Relaxed structures from a DFT study of Er on Ti's site in Pb2ZrTiO6 (R3m)

They can include metastable forms and reference structures, such as a clean host or a free molecule. Learned potentials proposed many of the starting structures, and made any amorphous part.

A periodic cell (ErO36Pb12Ti5Zr6, charge -1), relaxed in r2SCAN with forces of up to 0.22 eV/Å left:
60
Lattice="5.7339 -6.621 -4.7477 -2.867 8.2762 -4.7477 5.7339 6.621 4.7477" pbc="T T T"
O 4.243 2.482 -7.773
Er 2.868 1.659 -6.26
O 5.805 -1.699 -5.271
O 4.471 0.689 -5.27
O 2.88 3.545 -5.284
O 7.152 5.748 -5.328
O 4.297 5.893 -5.257
O 1.427 5.887 -5.245
Pb 5.734 3.333 -4.754
Pb 2.896 -1.642 -4.749
Pb 0.008 3.311 -4.747
Zr 8.603 4.926 -3.895
Zr 5.753 0.007 -3.837
Zr 2.869 4.978 -3.84
O 8.646 6.677 -3.026
O 7.188 9.04 -3.022
O 7.269 -0.915 -2.851
O 5.75 1.764 -2.862
O 1.337 4.099 -2.859
O 4.401 4.109 -2.853
O 7.081 4.086 -2.854
O 1.514 9.042 -2.85
O 4.233 -0.9 -2.846
O 2.876 6.758 -2.842
O 4.223 9.051 -2.843
Pb 5.797 -3.248 -2.415
Pb 2.871 1.641 -2.398
Pb 8.623 1.666 -2.43
Pb 0.018 6.585 -2.401
Pb 5.679 6.647 -2.398
Ti 2.88 -1.667 -1.485
Ti 8.607 -1.641 -1.491
Ti 0.006 3.307 -1.482
Ti 5.74 3.333 -1.493
Ti 2.858 8.258 -1.484
O 2.866 0.02 -0.61
O 8.582 0.042 -0.609
O 1.456 2.468 -0.613
O 4.302 2.451 -0.608
O 7.162 2.507 -0.569
O 10.017 2.525 -0.57
O 2.859 9.924 -0.574
O 4.322 12.351 -0.593
O 5.662 4.923 -0.518
O 1.478 7.412 -0.524
O 4.244 7.413 -0.524
O 6.97 7.35 -0.52
Pb 0.015 0.017 -0.062
Pb 5.741 -0.045 -0.033
Pb 2.857 4.996 -0.033
Zr 2.92 1.676 0.857
Zr 8.56 1.678 0.854
Zr 5.723 6.6 0.913
O 2.83 3.399 1.896
O 8.62 3.424 1.882
O 4.183 5.711 1.902
O 7.245 5.72 1.898
O 5.69 8.373 1.894
O 4.397 10.716 1.888
Pb 5.743 3.327 2.331

A periodic cell (ErO36Pb12Ti5Zr6, charge +1), relaxed in r2SCAN with forces of up to 0.22 eV/Å left:
60
Lattice="5.7339 -6.621 -4.7477 -2.867 8.2762 -4.7477 5.7339 6.621 4.7477" pbc="T T T"
O 4.331 2.279 -7.809
Er 2.982 1.703 -6.192
O 2.596 3.56 -5.316
O 7.034 5.601 -5.337
O 4.225 5.902 -5.268
O 5.893 -1.74 -5.196
O 4.28 0.416 -5.198
O 1.327 5.962 -5.069
Pb 0.128 3.295 -4.873
Pb 3.069 -1.697 -4.815
Pb 5.874 3.469 -4.813
Zr 8.6 5.002 -3.959
Zr 5.8 0.063 -3.859
Zr 2.881 4.974 -3.876
O 7.319 8.365 -3.218
O 7.973 7.004 -3.121
O 7.286 -0.93 -2.878
O 4.346 -1.056 -2.806
O 5.663 1.729 -2.758
O 1.29 4.104 -2.838
O 4.364 4.08 -2.833
O 7.081 4.078 -2.843
O 2.765 6.724 -2.767
O 1.619 9.139 -2.827
O 4.359 8.917 -2.744
Pb 5.911 -3.113 -2.565
Pb 8.777 1.772 -2.526
Pb 0.171 6.543 -2.483
Pb 3.064 1.731 -2.418
Pb 5.509 6.611 -2.402
Ti 2.959 -1.688 -1.506
Ti 8.618 -1.603 -1.517
Ti 5.782 3.344 -1.478
Ti 0.056 3.352 -1.489
Ti 2.861 8.308 -1.458
O 8.542 0.039 -0.655
O 2.919 0.072 -0.684
O 1.432 2.405 -0.61
O 4.298 2.538 -0.557
O 10.049 2.511 -0.458
O 5.701 4.94 -0.506
O 1.353 7.558 -0.532
O 6.847 7.607 -0.548
O 4.226 12.558 -0.509
Pb 0.359 0.154 -0.424
O 7.145 2.486 -0.396
O 4.097 7.336 -0.413
O 2.884 9.94 -0.4
Pb 5.74 -0.057 -0.059
Pb 2.914 4.99 -0.076
Zr 8.558 1.62 0.785
Zr 2.971 1.669 0.881
Zr 5.774 6.634 0.862
O 2.722 3.369 1.899
O 4.286 5.592 1.932
O 7.261 5.691 1.871
O 5.518 8.383 1.926
O 8.668 3.228 2.066
O 4.254 10.935 2.077
Pb 5.793 3.505 2.221

A periodic cell (ErO36Pb12Ti5Zr6, atomic moments summing to 0.9 μB), relaxed in r2SCAN with forces of up to 0.15 eV/Å left:
60
Lattice="5.7339 -6.621 -4.7477 -2.867 8.2762 -4.7477 5.7339 6.621 4.7477" pbc="T T T"
O 3.362 0.069 -7.778
O 4.017 2.831 -7.78
Er 2.871 1.662 -6.285
O 5.576 -1.669 -5.282
O 4.649 1.008 -5.274
O 2.511 3.529 -5.274
O 4.386 5.688 -5.275
O 7.244 5.969 -5.264
O 1.473 6.077 -5.211
Pb 5.802 3.304 -4.791
Pb 0.022 3.384 -4.813
Zr 8.627 4.936 -3.889
Zr 2.898 4.989 -3.871
Zr 5.736 0 -3.84
O 6.984 8.687 -3.008
O 7.177 -1.056 -2.855
O 0.245 1.758 -2.863
O 6.012 1.772 -2.861
O 1.21 4.35 -2.86
O 4.056 9.278 -2.856
O 3.122 -3.249 -2.832
O 4.124 -0.702 -2.828
O 4.274 3.916 -2.842
O 7.001 4.335 -2.799
O 3.048 6.77 -2.848
O 1.319 8.83 -2.832
Pb 5.743 -3.243 -2.484
Pb 8.587 1.62 -2.486
Pb 5.719 6.591 -2.469
Pb 2.847 1.659 -2.445
Pb 0.088 6.61 -2.416
Ti 2.875 -1.654 -1.486
Ti 8.603 -1.64 -1.494
Ti -0.017 3.313 -1.496
Ti 5.723 3.319 -1.479
Ti 2.892 8.259 -1.479
O 2.611 0.01 -0.578
O 8.357 0.031 -0.609
O 4.402 2.264 -0.584
O 1.567 2.688 -0.638
O 7.153 7.032 -0.556
O 4.423 12.163 -0.605
O 10.156 2.328 -0.526
O 7.24 2.676 -0.529
O 5.45 4.873 -0.473
O 1.617 7.25 -0.507
O 4.382 7.607 -0.539
O 2.626 9.911 -0.534
Pb 5.711 -0.012 -0.077
Pb 8.566 4.927 -0.057
Pb 2.862 4.978 -0.066
Zr 2.866 1.688 0.854
Zr 8.557 1.652 0.86
Zr 5.732 6.617 0.886
O 3.082 3.41 1.894
O 7.132 5.52 1.893
O 4.104 5.929 1.921
O 4.286 10.514 1.897
Pb 5.739 3.328 2.271
Pb 5.732 6.636 4.592

A periodic cell (ErO36Pb12Ti5Zr6, charge +1), relaxed in r2SCAN with forces of up to 0.25 eV/Å left:
60
Lattice="5.7339 -6.621 -4.7477 -2.867 8.2762 -4.7477 5.7339 6.621 4.7477" pbc="T T T"
O 4.443 1.984 -7.835
O 1.835 3.228 -7.661
Pb 2.9 5.059 -6.971
Er 2.872 1.644 -6.298
O 6.95 5.499 -5.382
O 6.034 -1.754 -5.278
O 3.226 3.567 -5.325
O 1.326 5.591 -5.321
O 4.115 6.096 -5.32
O 4.272 0.436 -5.184
Pb 5.738 3.34 -4.833
Zr 5.819 0 -3.87
Zr 8.533 4.975 -3.905
Zr 2.846 4.968 -3.799
O 8.09 6.745 -3.067
O 7.88 -3.346 -2.878
O 4.61 -1.459 -2.889
O 1.712 -0.636 -2.866
O 1.404 3.915 -2.878
O 7.468 -0.673 -2.848
O 5.521 1.643 -2.751
O 7.157 3.899 -2.842
O 4.447 4.203 -2.835
O -1.337 4.321 -2.829
O 2.686 6.767 -2.849
O 4.416 8.918 -2.763
O 1.597 9.295 -2.833
Pb 2.911 1.662 -2.492
Pb 8.622 1.774 -2.521
Pb 0.025 6.524 -2.472
Pb 5.646 6.59 -2.469
Ti 2.804 -1.704 -1.515
Ti 8.614 -1.549 -1.477
Ti 0.013 3.29 -1.495
Ti 5.73 3.307 -1.469
Ti 2.862 8.248 -1.467
O 3.178 0.004 -0.684
O 1.321 2.217 -0.645
O 9.898 2.701 -0.607
O 6.804 7.613 -0.557
O 7.069 2.352 -0.492
O 4.21 2.653 -0.496
O 5.863 4.928 -0.523
O 4.079 7.251 -0.455
O 1.343 7.584 -0.534
O 3.033 9.914 -0.517
O 4.212 12.646 -0.508
O 8.841 -0.029 -0.44
Pb 5.74 0.028 -0.091
Pb 8.674 4.922 -0.14
Pb 2.866 4.968 -0.084
Pb 5.651 9.878 -0.069
Zr 2.851 1.592 0.814
Zr 8.597 1.729 0.872
Zr 5.746 6.585 0.882
O 8.272 3.452 1.901
O 4.317 5.426 1.921
O 5.435 8.351 1.872
Pb 5.691 3.225 2.22
Pb 5.787 6.615 4.524

A periodic cell (ErO36Pb12Ti5Zr6, charge +1), relaxed in HSE06 with forces of up to 0.13 eV/Å left:
60
Lattice="5.7339 -6.621 -4.7477 -2.867 8.2762 -4.7477 5.7339 6.621 4.7477" pbc="T T T"
O 4.329 2.301 -7.828
Er 2.982 1.708 -6.189
O 2.589 3.578 -5.305
O 7.032 5.623 -5.349
O 4.228 5.891 -5.277
O 5.881 -1.754 -5.21
O 4.315 0.419 -5.204
O 1.322 5.96 -5.099
Pb 3.078 -1.685 -4.76
Pb 0.118 3.29 -4.825
Pb 5.862 3.486 -4.764
Pb 2.88 8.215 -4.757
Zr 8.603 4.98 -3.966
Zr 2.875 4.976 -3.858
Zr 5.801 0.069 -3.836
O 7.332 8.326 -3.235
O 7.972 7.003 -3.128
O 7.28 -0.938 -2.877
O 7.066 4.089 -2.864
O 4.333 -1.045 -2.81
O 5.671 1.731 -2.768
O 1.283 4.114 -2.837
O 4.359 4.087 -2.846
O 2.763 6.73 -2.78
O 4.348 8.931 -2.776
O 1.606 9.121 -2.838
Pb 5.916 -3.091 -2.528
Pb 8.81 1.765 -2.503
Pb 3.063 1.72 -2.409
Pb 0.184 6.537 -2.448
Pb 5.52 6.628 -2.396
Ti 2.96 -1.682 -1.492
Ti 8.615 -1.597 -1.504
Ti 5.778 3.348 -1.473
Ti 0.063 3.35 -1.47
Ti 2.859 8.301 -1.446
O 8.541 0.029 -0.66
O 2.915 0.064 -0.689
O 1.433 2.41 -0.625
O 4.298 2.53 -0.579
O 10.052 2.485 -0.484
O 5.695 4.928 -0.525
O 1.378 7.53 -0.533
O 6.849 7.57 -0.546
O 4.225 12.543 -0.528
Pb 0.355 0.164 -0.404
O 7.144 2.493 -0.422
O 4.109 7.362 -0.444
O 2.872 9.947 -0.435
Pb 2.912 4.983 -0.019
Zr 8.531 1.643 0.781
Zr 2.978 1.673 0.888
Zr 5.772 6.629 0.87
O 2.736 3.366 1.887
O 4.265 5.617 1.922
O 7.251 5.688 1.858
O 5.533 8.378 1.912
O 8.666 3.235 2.033
O 4.252 10.922 2.042
Pb 5.801 3.511 2.243

A periodic cell (ErO36Pb12Ti5Zr6, net moment 1 μB), relaxed in HSE06 with forces of up to 0.10 eV/Å left:
60
Lattice="5.7339 -6.621 -4.7477 -2.867 8.2762 -4.7477 5.7339 6.621 4.7477" pbc="T T T"
O 3.421 0.036 -7.772
O 4.003 2.825 -7.825
Er 2.877 1.665 -6.277
O 5.597 -1.677 -5.3
O 4.685 0.95 -5.328
O 4.358 5.756 -5.282
O 7.22 5.944 -5.262
O 2.581 3.54 -5.248
O 1.452 6.056 -5.249
Pb 0.026 3.404 -4.794
Pb 5.819 3.315 -4.743
Zr 8.638 4.92 -3.886
Zr 2.918 5.008 -3.862
Zr 5.738 -0.012 -3.821
O 6.996 8.717 -3.021
O 3.059 -3.253 -2.856
O 7.201 -1.022 -2.865
O 4.139 -0.741 -2.856
O 0.236 1.781 -2.879
O 5.955 1.767 -2.882
O 1.168 4.46 -2.878
O 3.048 6.785 -2.864
O 4.049 9.249 -2.873
O 4.286 3.976 -2.826
O 7.022 4.292 -2.824
O 1.245 8.756 -2.847
Pb 5.748 -3.24 -2.452
Pb 8.564 1.614 -2.465
Pb 2.86 1.655 -2.404
Pb 5.715 6.585 -2.447
Pb 0.11 6.596 -2.315
Ti 2.873 -1.651 -1.481
Ti 8.612 -1.637 -1.478
Ti -0.043 3.299 -1.489
Ti 5.72 3.326 -1.46
Ti 2.914 8.243 -1.474
O 1.546 2.664 -0.674
O 2.639 0.021 -0.619
O 8.406 0.03 -0.624
O 4.382 2.301 -0.58
O 7.222 2.63 -0.556
O 7.118 7.065 -0.56
O 2.661 9.902 -0.555
O 4.398 12.204 -0.63
O 10.138 2.362 -0.539
O 5.513 4.861 -0.478
O 1.615 7.236 -0.543
O 4.351 7.57 -0.544
Pb 5.699 -0.018 -0.037
Pb 8.551 4.924 -0.007
Pb 2.88 4.979 -0.018
Zr 8.544 1.643 0.862
Zr 2.855 1.691 0.855
Zr 5.739 6.64 0.899
O 3.036 3.394 1.902
O 7.14 5.553 1.879
O 4.132 5.884 1.911
O 4.285 10.492 1.874
Pb 5.762 3.363 2.29
Pb 5.737 6.636 4.622

A periodic cell (ErO36Pb12Ti5Zr6, charge -1), relaxed in HSE06 with forces of up to 0.14 eV/Å left:
60
Lattice="5.7339 -6.621 -4.7477 -2.867 8.2762 -4.7477 5.7339 6.621 4.7477" pbc="T T T"
O 4.246 2.48 -7.793
Er 2.867 1.661 -6.252
O 5.806 -1.713 -5.284
O 4.498 0.672 -5.28
O 2.879 3.576 -5.292
O 7.151 5.757 -5.344
O 1.419 5.895 -5.257
O 4.305 5.901 -5.274
Pb 2.9 -1.647 -4.703
Pb 0.002 3.314 -4.705
Pb 5.737 3.336 -4.709
Pb 2.873 8.241 -4.742
Zr 8.602 4.921 -3.893
Zr 5.756 0.007 -3.826
Zr 2.869 4.981 -3.831
O 8.643 6.668 -3.039
O 7.182 9.039 -3.039
O 4.23 -0.898 -2.857
O 7.276 -0.914 -2.862
O 5.752 1.761 -2.871
O 1.338 4.095 -2.87
O 4.397 4.105 -2.862
O 7.076 4.084 -2.869
O 2.873 6.763 -2.856
O 1.514 9.044 -2.866
O 4.221 9.053 -2.863
Pb 5.803 -3.229 -2.387
Pb 2.873 1.642 -2.375
Pb 8.628 1.67 -2.411
Pb 0.03 6.581 -2.374
Pb 5.67 6.645 -2.375
Ti 2.883 -1.664 -1.467
Ti 8.61 -1.636 -1.477
Ti 0.01 3.308 -1.467
Ti 5.738 3.333 -1.478
Ti 2.857 8.258 -1.472
O 2.868 0.017 -0.625
O 8.582 0.037 -0.625
O 1.454 2.472 -0.629
O 4.299 2.456 -0.619
O 7.158 2.51 -0.584
O 10.021 2.521 -0.59
O 2.858 9.919 -0.587
O 4.323 12.356 -0.607
O 5.658 4.909 -0.529
O 6.946 7.327 -0.531
O 1.487 7.414 -0.538
O 4.234 7.416 -0.541
Pb 0.014 0.016 -0.041
Pb 2.857 4.991 0.005
Zr 2.924 1.68 0.862
Zr 8.557 1.683 0.858
Zr 5.722 6.601 0.922
O 2.832 3.398 1.885
O 8.618 3.422 1.874
O 4.181 5.706 1.887
O 7.24 5.716 1.886
O 5.691 8.371 1.883
O 4.396 10.71 1.872
Pb 5.749 3.328 2.347

A periodic cell (ErO36Pb12Ti5Zr6, charge +1), relaxed in HSE06:
60
Lattice="5.7339 -6.621 -4.7477 -2.867 8.2762 -4.7477 5.7339 6.621 4.7477" pbc="T T T"
O 4.438 1.974 -7.868
O 1.832 3.257 -7.663
Pb 2.899 5.066 -6.965
Er 2.875 1.651 -6.296
O 6.947 5.521 -5.397
O 6.02 -1.764 -5.309
O 3.203 3.6 -5.332
O 1.324 5.622 -5.323
O 4.119 6.102 -5.339
O 4.295 0.44 -5.175
Pb 2.96 -1.698 -4.841
Pb 5.742 3.358 -4.786
Zr 5.833 0.003 -3.857
Zr 8.527 4.965 -3.907
Zr 2.845 4.975 -3.793
O 8.104 6.733 -3.083
O 7.836 -3.381 -2.896
O 4.659 -1.477 -2.896
O 1.704 -0.655 -2.881
O 7.482 -0.682 -2.861
O 1.39 3.941 -2.894
O 7.136 3.922 -2.853
O 2.7 6.771 -2.853
O 5.55 1.639 -2.758
O 4.432 4.188 -2.843
O 4.41 8.943 -2.783
O 1.574 9.286 -2.848
Pb 2.91 1.655 -2.465
Pb 8.636 1.798 -2.5
Pb 0.037 6.521 -2.443
Pb 5.646 6.589 -2.444
Ti 2.799 -1.718 -1.495
Ti 8.611 -1.524 -1.459
Ti 0.024 3.292 -1.489
Ti 2.863 8.241 -1.454
Ti 5.724 3.305 -1.448
O 3.148 -0.004 -0.707
O 1.335 2.228 -0.677
O 9.914 2.683 -0.626
O 6.798 7.57 -0.569
O 7.089 2.392 -0.504
O 4.22 2.63 -0.507
O 5.828 4.918 -0.535
O 4.078 7.272 -0.471
O 1.361 7.552 -0.547
O 2.996 9.908 -0.533
O 4.217 12.627 -0.525
O 8.827 -0.025 -0.447
Pb 5.743 0.036 -0.042
Pb 2.871 4.984 -0.036
Pb 5.645 9.87 -0.024
Zr 2.841 1.591 0.815
Zr 8.599 1.747 0.886
Zr 5.75 6.58 0.895
O 8.283 3.463 1.891
O 4.315 5.434 1.916
O 5.46 8.343 1.856
O 4.376 10.907 1.891
Pb 5.691 3.2 2.234
Pb 5.803 6.609 4.541

A periodic cell (ErO36Pb12Ti5Zr6, charge -1), relaxed in DD-RSH-CAM:
60
Lattice="5.7339 -6.621 -4.7477 -2.867 8.2762 -4.7477 5.7339 6.621 4.7477" pbc="T T T"
O 4.252 2.475 -7.795
Er 2.866 1.662 -6.239
O 7.153 5.759 -5.354
O 5.805 -1.717 -5.299
O 4.503 0.668 -5.277
O 2.881 3.581 -5.285
O 1.417 5.892 -5.273
O 4.306 5.898 -5.289
Pb 2.898 -1.655 -4.683
Pb -0.008 3.317 -4.686
Pb 5.743 3.34 -4.688
Pb 2.874 8.243 -4.718
Zr 8.601 4.926 -3.892
Zr 5.755 0.01 -3.821
Zr 2.867 4.979 -3.825
O 8.637 6.666 -3.04
O 7.184 9.046 -3.042
O 4.23 -0.9 -2.864
O 7.278 -0.914 -2.868
O 5.751 1.762 -2.876
O 1.335 4.099 -2.875
O 4.398 4.109 -2.866
O 7.073 4.082 -2.88
O 2.872 6.766 -2.862
O 1.518 9.048 -2.872
O 4.22 9.055 -2.872
Pb 5.802 -3.218 -2.361
Pb 2.87 1.64 -2.353
Pb 8.629 1.668 -2.389
Pb 5.661 6.641 -2.351
Pb 0.039 6.577 -2.349
Ti 2.882 -1.663 -1.474
Ti 8.611 -1.633 -1.485
Ti 0.011 3.306 -1.473
Ti 5.736 3.329 -1.483
Ti 2.857 8.259 -1.479
O 2.868 0.015 -0.635
O 8.588 0.034 -0.629
O 1.452 2.468 -0.638
O 4.299 2.455 -0.627
O 7.157 2.509 -0.594
O 10.023 2.518 -0.603
O 4.234 7.418 -0.556
O 2.859 9.92 -0.593
O 4.324 12.362 -0.614
O 5.658 4.904 -0.542
O 6.944 7.318 -0.53
O 1.488 7.415 -0.55
Pb 0.012 0.017 -0.021
Pb 2.857 4.992 0.029
Zr 2.923 1.679 0.867
Zr 8.558 1.681 0.859
Zr 5.724 6.603 0.925
O 2.837 3.4 1.876
O 8.612 3.425 1.863
O 4.18 5.708 1.882
O 7.24 5.717 1.881
O 5.694 8.371 1.876
O 4.397 10.707 1.859
Pb 5.747 3.326 2.365

A periodic cell (ErO36Pb12Ti5Zr6, charge +1), relaxed in DD-RSH-CAM with forces of up to 0.14 eV/Å left:
60
Lattice="5.7339 -6.621 -4.7477 -2.867 8.2762 -4.7477 5.7339 6.621 4.7477" pbc="T T T"
O 4.427 1.997 -7.879
O 1.823 3.274 -7.661
Pb 2.898 5.075 -6.953
Er 2.879 1.657 -6.282
O 6.949 5.546 -5.4
O 4.129 6.094 -5.354
O 5.999 -1.77 -5.331
O 3.179 3.628 -5.332
O 1.334 5.644 -5.337
O 4.334 0.451 -5.173
Pb 2.981 -1.699 -4.81
Pb 5.734 3.38 -4.757
Zr 5.85 0.009 -3.851
Zr 8.521 4.96 -3.909
Zr 2.839 4.979 -3.791
O 8.145 6.722 -3.083
O 7.814 -3.395 -2.914
O 4.675 -1.476 -2.91
O 1.692 -0.687 -2.882
O 7.482 -0.707 -2.865
O 7.114 3.946 -2.862
O 1.373 3.959 -2.907
O 4.421 4.176 -2.853
O 2.722 6.782 -2.864
O 1.563 9.266 -2.864
O 5.585 1.653 -2.774
O 4.379 8.977 -2.809
Pb 8.643 1.824 -2.461
Pb 2.905 1.643 -2.425
Pb 0.043 6.519 -2.4
Pb 5.654 6.566 -2.399
Ti 2.793 -1.73 -1.49
Ti 8.604 -1.505 -1.452
Ti 0.033 3.289 -1.5
Ti 5.721 3.302 -1.453
Ti 2.86 8.237 -1.462
O 3.109 -0.013 -0.715
O 1.346 2.24 -0.697
O 9.931 2.675 -0.634
O 1.384 7.515 -0.56
O 6.811 7.522 -0.559
O 2.964 9.908 -0.557
O 8.805 -0.007 -0.458
O 7.105 2.426 -0.516
O 4.234 2.593 -0.531
O 5.788 4.914 -0.543
O 4.097 7.298 -0.492
O 4.217 12.602 -0.536
Pb 5.749 0.029 -0.015
Pb 2.868 5 -0.016
Pb 5.634 9.861 0.006
Zr 2.832 1.593 0.809
Zr 8.602 1.761 0.885
Zr 5.752 6.567 0.906
O 5.487 8.341 1.847
O 8.307 3.474 1.888
O 4.29 5.453 1.912
O 4.363 10.856 1.865
Pb 5.682 3.189 2.272
Pb 5.819 6.593 4.568

A periodic cell (ErO36Pb12Ti5Zr6, charge +1), relaxed in HSE06 with forces of up to 0.22 eV/Å left:
60
Lattice="5.7339 -6.621 -4.7477 -2.867 8.2762 -4.7477 5.7339 6.621 4.7477" pbc="T T T"
O 4.227 2.475 -7.841
Er 2.979 1.726 -6.193
O 2.527 3.575 -5.268
O 7.078 5.682 -5.324
O 4.281 5.821 -5.254
O 5.81 -1.768 -5.185
O 4.354 0.477 -5.209
O 1.384 6 -5.143
Pb 3.077 -1.591 -4.754
Pb 0.113 3.297 -4.809
Pb 5.85 3.549 -4.806
Pb 2.844 8.215 -4.769
Zr 8.623 4.94 -3.937
Zr 2.868 4.984 -3.861
Zr 5.807 0.086 -3.817
O 7.425 7.969 -3.286
O 8.245 6.803 -3.026
O 7.03 4.083 -2.888
O 1.574 9.092 -2.852
O 4.287 -0.978 -2.824
O 7.229 -0.965 -2.818
O 5.67 1.736 -2.761
O 4.332 4.067 -2.841
O 1.243 4.19 -2.825
O 2.783 6.75 -2.799
O 4.375 8.953 -2.774
Pb 5.919 -3.07 -2.519
Pb 8.883 1.732 -2.54
Pb 3.055 1.693 -2.419
Pb 0.202 6.554 -2.415
Pb 5.533 6.667 -2.438
Ti 2.944 -1.675 -1.48
Ti 8.626 -1.565 -1.477
Ti 0.058 3.359 -1.466
Ti 5.729 3.374 -1.518
Ti 2.865 8.293 -1.453
O 2.888 0.054 -0.662
O 1.454 2.445 -0.653
O 8.516 0.028 -0.594
O 4.279 2.51 -0.596
O 6.866 7.513 -0.563
O 10.095 2.385 -0.467
O 5.614 4.926 -0.511
O 1.408 7.463 -0.537
O 2.813 9.933 -0.481
O 4.276 12.449 -0.537
Pb 0.299 0.219 -0.404
O 7.114 2.555 -0.443
O 4.13 7.408 -0.448
Pb 2.932 4.977 -0.004
Zr 8.446 1.746 0.724
Zr 2.964 1.691 0.877
Zr 5.772 6.608 0.852
O 2.811 3.402 1.875
O 4.203 5.728 1.941
O 7.233 5.674 1.868
O 5.574 8.375 1.891
O 8.676 3.28 2.004
O 4.24 10.793 2.052
Pb 5.802 3.487 2.295

A periodic cell (ErO36Pb12Ti5Zr6, net moment 1 μB), relaxed in HSE06 with forces of up to 0.11 eV/Å left:
60
Lattice="5.7339 -6.621 -4.7477 -2.867 8.2762 -4.7477 5.7339 6.621 4.7477" pbc="T T T"
O 3.991 2.753 -7.856
Er 2.935 1.674 -6.253
O 4.701 0.729 -5.461
O 4.319 5.772 -5.306
O 7.146 5.79 -5.348
O 5.779 -1.768 -5.18
O 2.575 3.536 -5.194
O 1.404 6.014 -5.243
Pb 5.952 3.314 -4.79
Pb 0.137 3.481 -4.776
Zr 8.68 4.907 -3.885
Zr 3.013 5.022 -3.861
Zr 5.729 -0.055 -3.846
O 8.542 6.681 -3.055
O 4.139 -0.781 -2.863
O 5.946 1.736 -2.936
O 0.218 1.819 -2.891
O 7.024 4.19 -2.879
O 1.223 4.479 -2.857
O 2.937 6.785 -2.863
O 6.955 8.872 -2.884
O 4.022 9.217 -2.885
O 7.249 -0.928 -2.847
O 4.312 3.98 -2.786
O 1.236 8.778 -2.847
Pb 5.793 -3.25 -2.461
Pb 8.421 1.631 -2.457
Pb 5.971 6.626 -2.499
Pb 2.806 1.638 -2.419
Pb 0.408 6.611 -2.334
Ti 2.874 -1.641 -1.48
Ti 8.619 -1.635 -1.498
Ti 5.687 3.341 -1.482
Ti 3.004 8.277 -1.483
Ti -0.067 3.304 -1.447
O 1.58 2.617 -0.711
O 2.682 0.033 -0.639
O 8.509 -0.005 -0.581
O 4.402 2.302 -0.564
O 7.236 2.547 -0.624
O 1.634 7.232 -0.556
O 4.382 7.562 -0.559
O 4.33 12.294 -0.579
O 10.159 2.382 -0.467
O 5.629 4.835 -0.467
O 7.14 7.098 -0.516
O 2.655 9.854 -0.514
Pb 11.375 0.015 -0.093
Pb 5.676 0.007 -0.039
Pb 2.825 4.956 -0.039
Pb 8.493 4.967 -0.004
Zr 2.835 1.682 0.816
Zr 8.523 1.688 0.877
Zr 5.699 6.683 0.892
O 2.872 3.39 1.859
O 8.668 3.404 1.91
O 7.127 5.61 1.884
O 4.195 5.754 1.908
O 4.318 10.622 1.988
Pb 5.742 3.51 2.266

A periodic cell (ErO36Pb12Ti5Zr6, charge -1), relaxed in HSE06 with forces of up to 0.22 eV/Å left:
60
Lattice="5.7339 -6.621 -4.7477 -2.867 8.2762 -4.7477 5.7339 6.621 4.7477" pbc="T T T"
O 4.277 2.42 -7.79
Er 2.875 1.656 -6.243
O 7.154 5.746 -5.357
O 5.807 -1.712 -5.268
O 4.524 0.7 -5.279
O 2.844 3.569 -5.283
O 1.415 5.888 -5.273
O 4.304 5.883 -5.27
Pb 2.881 -1.658 -4.703
Pb 0.014 3.33 -4.702
Pb 5.766 3.313 -4.713
Pb 2.881 8.243 -4.736
Zr 8.61 4.917 -3.899
Zr 5.757 -0.001 -3.821
Zr 2.879 4.985 -3.826
O 8.542 6.666 -3.037
O 7.223 9.113 -3.028
O 4.224 -0.897 -2.863
O 7.281 -0.905 -2.852
O 5.767 1.759 -2.868
O 1.343 4.108 -2.859
O 4.396 4.097 -2.863
O 7.08 4.087 -2.87
O 2.862 6.763 -2.854
O 1.504 9.038 -2.87
O 4.215 9.056 -2.865
Pb 5.733 -3.239 -2.387
Pb 2.839 1.654 -2.377
Pb 8.628 1.657 -2.413
Pb 0.093 6.65 -2.377
Pb 5.721 6.576 -2.379
Ti 2.869 -1.649 -1.471
Ti 8.598 -1.648 -1.476
Ti 0.001 3.329 -1.469
Ti 5.728 3.311 -1.482
Ti 2.89 8.262 -1.476
O 2.863 0.022 -0.636
O 8.591 0.027 -0.605
O 1.447 2.472 -0.625
O 4.298 2.451 -0.619
O 7.158 2.502 -0.585
O 10.009 2.528 -0.601
O 2.863 9.916 -0.587
O 4.319 12.373 -0.594
O 5.664 4.909 -0.541
O 6.966 7.303 -0.532
O 1.505 7.407 -0.541
O 4.239 7.416 -0.536
Pb 2.851 4.986 0.018
Zr 2.915 1.683 0.861
Zr 8.559 1.678 0.862
Zr 5.714 6.613 0.921
O 2.843 3.4 1.882
O 8.616 3.425 1.87
O 4.182 5.712 1.89
O 7.229 5.712 1.886
O 5.711 8.374 1.88
O 4.397 10.712 1.875
Pb 5.737 3.337 2.346
Pb 5.737 6.642 4.704
